First-principles data

* Pd3Zn3Al2 [#25], under 9 GPa pressure: PBE theoretical VBM–CBM gap 0.00 eV
* CsLiSnN2 [P-4m2], +0.5% biaxial strain in the (001) plane: GW (G0W0@PBE) theoretical VBM–CBM gap 1.10 eV
* BaMg2Sb2 [#164]: GW (G0W0@LDA) theoretical VBM–CBM gap 1.37 eV
* ordered Ge0.125Si0.875 [#160], constrained to the SnSi7 lattice: GFN1-xTB (tight binding) theoretical VBM–CBM gap 0.51 eV
* SrSnO2 [#36]: HSE06@PBE theoretical VBM–CBM gap 1.61 eV
* InAuO [#123]: rSCAN theoretical VBM–CBM gap 0.00 eV
* InAuSb2 [P-4m2]: rSCAN theoretical VBM–CBM gap 0.00 eV
* YSc3GaN5 [#107], constrained to the YSc3InN5 lattice: PBEsol theoretical VBM–CBM gap 0.21 eV
* ordered Hf0.75Zr0.25O2 [#12], ε_biax = -3% in the (001) plane, all other strains zero: LDA theoretical VBM–CBM gap 3.96 eV
* ordered Al0.75Ga0.25N [#221], under 4 GPa pressure: HSE06@PBE theoretical VBM–CBM gap 3.30 eV [measured: Al0.75Ga0.25N (alloy, wurtzite, P63mc): band gap = 5.25 eV (film, 300 K, deep-UV photoluminescence)]
* ordered GaP0.375As0.625 [#3], -2.25% [100] uniaxial strain: HSE06@PBE theoretical VBM–CBM gap 1.72 eV
* ordered NaBr0.75Cl0.25 [#221], under 2 GPa pressure: GW (G0W0@PBEsol) theoretical VBM–CBM gap 7.17 eV